Calculated properties

Calculations on Sr-åkermanite (MgSr₂Si₂O₇) (P4̄2₁m) (r2SCAN-optimized structure) with DD-r²SCANH with spin-orbit coupling yield a calculated energy band gap of 8.44 eV. When MgSr2Si2O7 (P-421m) is measured, the optical gap is 7.0 eV (roughly, between 10 K and room temperature, from the excitation spectra of Eu²⁺).
With optB86b-vdW, we obtain for α-Sn a TO phonon frequency at Γ of 177 1/cm and a LO phonon frequency at Γ of 177 1/cm. Measurements on Sn (Fd-3m) find a zone-centre TO phonon of 5.897 THz, or 196.7 cm⁻¹ (α (diamond)) and a zone-centre LO phonon of 6 THz (α (diamond type)).
With r²SCAN+D3, we obtain for spinel Cr₂CdO₄ (Fd3̄m) (remark: with HSE06's ε∞) a frequency of the highest optical mode at Γ with LO–TO splitting of 697 1/cm.
Calculations on Cs2In2(Te4O10)(TeO3)2 (P-1) with rVV10 yield a formation energy from the elements of -1.40 eV atom⁻¹.
With DFT (LDA), we obtain for wurtzite AlN (remark: without LO-TO splitting) a maximum zone-center phonon frequency (no LO-TO splitting) of 730 1/cm. In the lab, AlN (F-43m) shows a highest zone-centre phonon of 646 cm⁻¹ (film, infrared spectroscopic ellipsometry).
Calculations on CoGa2O4 (Imma) with DFT-r2SCAN yield a formation energy from the elements of -1.81 eV atom⁻¹.
Calculations on CaCl2-type CaBr2 (Pnnm) with r²SCANh yield a calculated energy band gap of 5.94 eV.
With B3LYP, we obtain for tetragonal scheelite BiVO4 (I41/a) a lattice parameter along the a axis of 5.160 angstrom and a cell length c of 11.781 angstrom. In the lab, it shows a = 5.147, c = 11.722 Å (tetragonal scheelite type).
With revPBE, we obtain for EuTiO3 (Pm-3m) a lattice parameter along the a axis of 3.953 angstrom. Experimentally, it has a = 3.908 Å (295 K, laboratory powder XRD).
Calculations on Al₃SrLiN₄ (P1̄) with DFT-r2SCAN yield a formation energy from the elements of -1.38 eV atom⁻¹.
With HSE06+D3, we obtain for NaMgF3 (Pnma) a lattice parameter along the a axis of 5.453 angstrom, a cell parameter along the b axis of 7.579 angstrom and a cell length c of 5.284 angstrom. In the lab, NaMgF3 (Pnma) shows a = 5.486, b = 7.66, c = 5.354 Å (250 K, diffraction, on the paper's own axes).
Calculations on layered VLiO₂ with optB88-vdW yield a spin moment per V atom of 1.23 Bohr magnetons.
With DFT-PBE, we obtain for B1 MgO a formation energy from the elements of -2.68 eV atom⁻¹. As measured, it has a formation enthalpy of -143.9 kcal/mol, or -3.12 eV/atom (rock salt).
With optB86b-vdW, we obtain for MoAg₂I₄O₁₄ (C2/c) a formation energy from the elements of -0.70 eV atom⁻¹.
With HSEsol, we obtain for rutile CrO₂ a lattice parameter along the a axis of 4.336 angstrom and a cell length c of 2.898 angstrom. Experimentally, CrO2 (P42/mnm) has a = 4.423, c = 2.917 Å (rutile, diffraction).
With vdW-DF-cx, we obtain for CaC2-type BaC₂ a formation energy from the elements of 0.03 eV atom⁻¹. Experiment gives it a formation enthalpy of -18 kcal/mol (298 K).
With r²SCAN+rVV10, we obtain for cohenite (Fe₃C) a formation energy from the elements of 0.14 eV atom⁻¹. Measurements on it find a formation enthalpy of 5.98 kcal/mol (orthorhombic, 298 K).
With B3LYP, we obtain for WB4 (P63/mmc) a bulk modulus of 293 GPa. In experiments on WB4 (hexagonal hP10, P63/mmc), the bulk modulus is 262.5 GPa (single crystal, 295 K, single-crystal X-ray diffraction under pressure to 54 GPa).
With PBE+D3, we obtain for β-PbF₂ a formation energy from the elements of -2.38 eV atom⁻¹. Experiment gives it a formation enthalpy of -675.99 kJ/mol (β, 298.15 K).
Calculations on chalcopyrite ZnGeP₂ (I4̄2d) with revPBE (remark: of the electrons alone, at long wavelengths) yield a refraction index of 3.48 and a birefringence Δn of 0.0575. Measurements on it find a refractive index of 3.09 (chalcopyrite) and a size of the birefringence of 0.039 (single crystal, positive (ne > no)).
Calculations on CdYb₂S₄ (Fd3̄m) with revPBE+D3 yield a lattice parameter along the a axis of 11.023 angstrom. Experiment gives it a = 11.04 Å (spinel).
Calculations on Cr3Si-type AlNb₃ with SCAN yield a spin moment per Nb atom of 0.03 Bohr magnetons.
With PET-OMat, harmonic, on a structure that the potential relaxed and DFT didn't, we obtain for trigonal ZrLi₂F₆ (remark: without LO-TO splitting) a maximum zone-center phonon frequency (no LO-TO splitting) of 556 1/cm.
Calculations on GaLiS₂ (Pna2₁) with DFT-PBE yield a volume of 20.6 Å3/atom. When it is measured, the volume is 20.01 Å³/atom (diffraction).